Simulation summary

α-PbO$_{2}$ (Pbcn) (-1% uniaxial strain parallel to [100]) was studied in DFT (PBEsol), where its E(ε) − E(0) equals 0.353 meV/atom and its uniaxial tensile stress (negative in compression) equals -0.807 GPa. Within hybrid DFT (HSE06), YTiRuAg (P4mm) (on the lattice of YScRuAg) is found to have a computed electronic band gap of 0.0 eV. As2 Ba1 Cu2 (P4/nmm) (+3.6% [001]/[100] shear strain) was studied in DFT (PBEsol), where its computed electronic band gap equals 0.0 eV. Sb2 Se2 Te1 (R3m) was studied in DFT (LDA), where its volume per atom equals 27 Å³/atom. Experiment gives Sb2 Se2 Te1 (R3m) a volume of 28.79 Å³/atom (diffraction). Within hybrid DFT (HSE06), C4 Ge1 Pb2 Si2 Sn1 (P1) (-1% uniaxial strain parallel to [001]) is found to have a first-shell Sn bond distance (max.) of 2.262 Å and a strain averaged over the two transverse directions of 0.214 %. Within rigid-ion Morse (force field), MgZnO2 (P3m1) (4 + 4 superlattice) is found to have a volume per atom of 12 Å³/atom. C1 N2 Ta6 (P$\bar{3}$1m) was studied in DFT (r2SCAN), where its DOS within ~0.2 eV of E$_{F}$ equals 0.304 states/eV per atom. Cl6 Ra1 Sn1 (R$\bar{3}$) was studied in DFT (r2SCAN), where its volume per atom equals 27 Å³/atom. Within hybrid DFT (HSE06), Ca2 Ga1 Ni1 Pt1 (Cm) is found to have a computed electronic band gap of 0.0 eV. Within MS-B86bl, Cu1 Ge1 Si1 Zr1 (P4/nmm) is found to have a formation enthalpy of -0.5 eV/atom. ordered Cd$_{0.375}$Zn$_{0.625}$S (P3m1) was studied in DFT (PBEsol), where its elastic Debye temperature θ$_{D}$ equals 288.3 K. Sc2InGaN4 (Amm2) (-2.4% uniaxial strain along [100]) was studied in PBEsol on HSE06 bands+SOC, where its electron mobility averaged over all directions at room temperature equals 667.8 cm²/Vs, its electron mobility along the stress direction at room temperature equals 627.9 cm²/Vs, its average electron mobility perpendicular to the stress at room temperature equals 687.7 cm²/Vs, its p-type carrier mobility at room temperature (orientational average) equals 57.02 cm²/Vs, its hole mobility along the stress direction at room temperature equals 86.54 cm²/Vs and its mean transverse hole mobility μ$_{h}$ (⊥ loading axis, T = 300 K) equals 42.26 cm²/Vs. Within DFT (LDA), C6 Pb1 Si5 (P$\bar{4}$m2) is found to have an electron band mass of 0.34 m_0. Within DFT (r2SCAN), ScRuNiAl (F-43m) (remark: without LO-TO splitting) is found to have a highest-frequency Γ mode without LO–TO splitting of 311 1/cm. Within DFT (PBEsol), As1 Li2 P1 Sr2 (P$\bar{6}$m2) is found to have a computed lowest direct bandgap of 1.315 eV. Zr3V3SiAs2 (P-62m) (on the lattice of Zr3Ti3SiAs2) was studied in PBEsol+SOC, where its DOS within ~0.2 eV of E$_{F}$ equals 0.787 states/eV per atom, its largest on-site spin moment equals 1.041 μB and its largest single-atom μ$_{orb}$ (magnitude) equals 0.024 μB. Cl1 H2 Hg1 N1 (Pmma) (-1% uniaxial strain parallel to [010]) was studied in MACE-MPA-0+D3(BJ) (machine-learned potential) (remark: without LO-TO splitting), where its highest-frequency Γ mode without LO–TO splitting equals 3233 1/cm. Within DFT (LDA), Ga1 N4 Sc1 Y2 (Cmmm) is found to have a formation enthalpy of -1.6 eV/atom. ordered SrGa$_{1.5}$Al$_{2.5}$ (P$\bar{4}$m2) was studied in HISS, where its DOS within ~0.2 eV of E$_{F}$ equals 0.176 states/eV per atom. Al1 Nb1 (Cmcm) was studied in RPA@r²SCAN, where its formation enthalpy equals -0.3 eV/atom. Within DFT (r2SCAN), KAuSe (Pnma) is found to have a volume per atom of 33 Å³/atom. Measurements on KAuSe (Cmcm) find a volume of 29.27 Å³/atom (diffraction). Al1 C2 Mo4 Zn1 (P$\bar{6}$m2) was studied in DFT (r2SCAN), where its ab-plane electron-phonon resistivity at room temperature equals 13.85 μΩ·cm, its phonon resistivity ρ$_{ph}$ parallel to c at room temperature equals 65.51 μΩ·cm, its λ$_{e}$-ph equals 0.373 and its electron mean free path at room temperature equals 6.768 nm. C1 Sb2 Sc2 Y2 (I4/mmm) was studied in DFT (LDA), where its volume per atom equals 21 Å³/atom. Cu1 I2 Rb3 (Immm) (under biaxial strain of +1% in the (001) plane) was studied in LDA+U, where its lowest zone-centre optic mode frequency (negative when imaginary) equals 33.06 1/cm.